Computed values

- ScZrBi [P4/nmm]: r2SCAN+SOC density of states within about 0.2 eV of the Fermi level 0.863 states/eV per atom
- In₂MgSr₃(110) surface [P4/mmm], d_slab = 11.5 Å: PBEsol surface energy 0.56 J/m²
- Co₂HfNiSi₅ [P3m1], neutral Si vacancy (V_Si) (site 4 of 5), 36-atom simulation cell, with respect to the elemental phases: r2SCAN+rVV10 defect formation energy 2.83 eV
- CaMnO₆Si₂ [C2/c], Si-site Ga (Ga_Si), 1 of 8 replaced: r2SCAN+rVV10 (remark: not the ground state) net spin moment of the cell 19 μB, largest spin moment on one atom 4.326 μB
- CdGeP₂ chalcopyrite, Ge-site Se (Se_Ge), 1 of 8 replaced: r2SCAN calculated widest gap near the Fermi level 0.675 eV, calculated gap between filled and empty levels 0.675 eV [experimental value: undoped CdGeP2 (chalcopyrite, I-42d): band gap 1.8 eV (298 K)]
- Zr3Fe2Au, (101) film, about 9 Å thick (on the ordered crystal's own axes), with Ru for the outermost Fe: HSE06 calculated band gap 0.00 eV
- Ba3Fe2O5Br2 [I213], N substituting for O (4-fold site), 1 in 10: mBEEF (remark: not the ground state) net spin moment of the cell 19 μB, largest spin moment on one atom 4.022 μB
- BiPSc₂ [R3m], neutral Bi self-interstitial (Biᵢ), 28-atom simulation cell, with respect to the elemental phases: HSE06 (remark: doubtful: it includes the strain energy of another functional's geometry) defect formation energy 1.09 eV
- CrKS₂ [P3̄m1]: r2SCAN volume 20.6 Å³ per atom [experimental value: CrKS2 (R-3m): volume 19.99 Å³/atom (diffraction)]
- At₆C₃In₂Lu₄ [C2/m]: r2SCAN+D3(BJ) (remark: doubtful) mean electron mass 0.13 electron masses
- GeNiRh₂(110) surface [Fm3̄m], d_slab = 6.2 Å: PBEsol work function 4.93 eV
- Fe₃MnNi₄ [P2/m], neutral Ni vacancy (V_Ni) (next to 4 Fe, 4 Mn and 4 Ni), calculated in a cell of 32 atoms: r2SCAN density of states within about 0.4 eV of the Fermi level 0.601 states/eV per atom, spin polarisation near the Fermi level -51.76 %, net spin moment of the cell 60.46 μB, largest spin moment on one atom 3.700 μB
- CsF₇HI [P1̄]: HSE06 calculated band gap 6.63 eV
- half-Heusler TiPtGe [F-43m], Te substituting for Ge, 25% Te: MS2 (remark: doubtful: the moment doesn't fit the electron count, so bands are partly filled on this k-mesh) calculated widest gap near the Fermi level 0.384 eV, calculated gap between filled and empty levels 0.000 eV
- Ta2Cr2O11 [R-3m], H substituting for O (site 3 of 3), 1 in 22: r2SCAN calculated widest gap near the Fermi level 1.108 eV, calculated gap between filled and empty levels 0.451 eV
- NNiSiSr [P4/nmm], N-site O (O_N), 1 of 8 replaced: HSE06 density of states within about 0.4 eV of the Fermi level 0.231 states/eV per atom
- S₃TeZr₂ [C2/m]: r2SCAN+D3(BJ) lattice constant a 14.13 Å, lattice constant b 3.748 Å, lattice constant c 12.96 Å
- Ga6P3As2Sb [Pm], neutral Sb-on-As antisite (site 1 of 2), 24-atom cell: TASK calculated widest gap near the Fermi level 1.389 eV, calculated gap between filled and empty levels 1.389 eV
- Bi₂CuTi₄(101) surface [I4/mcm], d_slab = 8.7 Å: r2SCAN surface energy 1.43 J/m²
- CSZr₂ MAX phase, neutral C vacancy (V_C), 32-atom simulation cell, with respect to the elemental phases: PET-OMat-S (machine-learned potential) defect formation energy 2.58 eV
- fluorite NpO₂(311) surface, d_slab = 8.0 Å: PBEsol net moment 1.00 μB per atom
- bixbyite In₂O₃, In-site Rh (Rh_In) (site 1 of 2), 1 of 16 replaced: GW (G0W0@r2SCAN) calculated widest gap near the Fermi level 1.173 eV, calculated gap between filled and empty levels 1.167 eV [experimental value: undoped In2O3 (Ia-3): band gap 2.6 eV]
- Au₄NiZn₃ [P4/mmm], neutral Au vacancy (V_Au) (next to 6 Au, 4 Ni and 4 Zn), calculated in a cell of 32 atoms: HSE06 density of states within about 0.4 eV of the Fermi level 0.291 states/eV per atom
- Al₆NbNi₃Ta₂ [Cm], neutral Ta vacancy (V_Ta) (next to 7 Al, 5 Ni and 2 Ta), calculated in a cell of 36 atoms: PBEsol density of states within about 0.4 eV of the Fermi level 0.649 states/eV per atom